[r2SCAN meta-GGA] SiO2 (space group I-4): static dielectric constant κ = 3.6; vs expt.: SiO2 (amorphous, silica glass): static permittivity = 3.8 (298 K)
[GGA-PBEsol] chalcopyrite MgSiP2, -1% axial strain in the [110] direction (remark: doubtful): static dielectric constant κ = 11.3
[r2SCAN+D4] Cs2SeI4 (space group I4/mmm), (001) biaxial strain, ε = +3%: static dielectric constant κ = 6.7
[r2SCAN+D3(BJ)-ATM] Sn3GeO8 (space group P-4m2), +2% biaxial strain in (110), no Poisson relaxation: static dielectric constant κ = 29.6
[GGA-PBEsol] Li2CdSiSe4 (space group I-42m): static dielectric constant κ = 8.7
[GGA-PBEsol] post-perovskite CaSnO3, +2% axial strain in the [100] direction: static dielectric constant κ = 14.2; vs expt.: unstrained CaSnO3 (perovskite, Pnma): static permittivity = 14 (ceramic, 293 K, at 1 MHz)
[r2SCAN meta-GGA] Sr2CaO2ClBr (space group I4mm): static dielectric constant κ = 24.6
[GGA-PBEsol] post-perovskite MgGeO3 (space group Cmcm), (100) biaxial strain, ε = +0.5%: static dielectric constant κ = 22.8; vs expt.: unstrained MgGeO3 (Pbca): static permittivity = 6.8 (polycrystal, microwave dielectric measurement)